rev-vdW-DF2 predicts that Ac2SbI2 in P-3m1 has a V/N of 42.5 Å³/atom.
DFT (r2SCAN) predicts that a Re3P7(111) slab in Im-3m has a specific surface energy of 1.09 J/m2.
DFT (r2SCAN) gives Ba2Be4Al2O9 in P-62c a density of 4.54 g/cm³, an energy above the lowest-energy combination of other phases of 59 meV/atom and an E_coh of 6.11 eV per atom.
DFT (LDA) predicts that AgCdInS3 in P1 (compare: mixture) has a DFT-LDA atomic volume of 23.32 Å³/atom and a formation energy in the local density approximation of -0.490 eV per atom.
DFT-PBE predicts that a C15 LaRu2(111) slab in Fd-3m (alternate slab termination) has a specific surface energy of 1.34 J/m2.
r2SCAN gives Ge_(1−x)Si_x (x = 35%) co-doped with 10^20.12 cm⁻³ Ga and 10^20 cm⁻³ Sn and grown at 750 °C (remark: in holes, at the solubility limit) a common logarithm of the doping limit per cubic centimetre of 20.69.
hybrid DFT (HSE06) predicts that SrAlH4I in P4/n has a calculated E_g^dir of 5.03 eV.
DFT-PBE gives the H2N–Si–CH2–Si(NH)(O)–F surface dimer under −1.5% strain a ΔE(strain + steric) of 1.47 eV per dimer and an ionisation potential of 4.10 eV.
r2SCAN+rVV10 gives a ScTaF8(210) slab in Pm-3m (remark: perhaps lowered by a distortion) a specific surface energy of 0.63 J/m2.
DFT-PBE predicts that a SrNi2Ge2(103) slab in I4/mmm (without spin polarization) has a workfunction of 3.57 eV.
DFT (r2SCAN) predicts that CuGa2 in Fm-3m has a modulus of rigidity of 35 GPa and a Young's modulus of elasticity of 93 GPa.
DFT-PBE predicts that YPt in Pm-3m has an E_f of -1.19 eV per atom. As measured, YPt (Pnma) has a formation enthalpy of -208 kJ/mol (powder, direct synthesis calorimetry at 1473 K).
HSE06 configuration-coordinate curves (equal parabolas), with PBE+U band edges corrected to HSE06 gives Al9Ga27N36 containing carbon as an impurity a hole capture barrier of 0.274 eV.
DFT (r2SCAN) gives AcScO3 in Pnma a V/N of 13.9 Å³/atom.
hybrid DFT (HSE06) gives Cu3PS4 in P6_3mc a calculated E_g^dir of 1.29 eV.
r2SCAN+rVV10 predicts that WSeBr in R3m has a V/N of 21.5 Å³/atom.
DFT (r2SCAN) gives the defect in Si with 1 extra Sb and 3 missing Si (q = +1, structure 471916) a relative energy (starting structure = 0) of 0.02 eV.
DFT (r2SCAN) predicts that Li2HfO3 in C2/c has a modulus of rigidity of 69 GPa and a Young's modulus of elasticity of 173 GPa.
r2SCAN+rVV10 predicts that Zr2MoRh in Fm-3m has an E_f of -0.45 eV per atom.
an optimally tuned hybrid (PBE-based) predicts that NaLiBa2H6 in Fm-3m has a tuned percentage of short-range HF exchange of 36.8 % and a Wannier spread Ω of the orbital used for tuning of 1.92 Å².
PBE-D4 predicts that CFI (SiO2) at 1 bar and 250 K (CF4/N2 mixture with 10% CF4, desorption pressure 0.02 bar) has an uptake difference q_ads − q_des of 0.203 mmol/g.
r2SCAN+rVV10 predicts that a LaPd3S4(110) slab in Pm-3n has a specific surface energy of 1.09 J/m2.
GW (G0W0 from r2SCAN) predicts that Li2SiO3 in Cmc2_1 has a calculated band gap E_g of 8.93 eV.
PET-MAD, on a structure that it relaxed and DFT didn't predicts that the (112) surface of TbRe2SiC in Cmcm has a MLIP adsorption energy E_ads of N at the MLIP-relaxed geometry of -1.50 eV.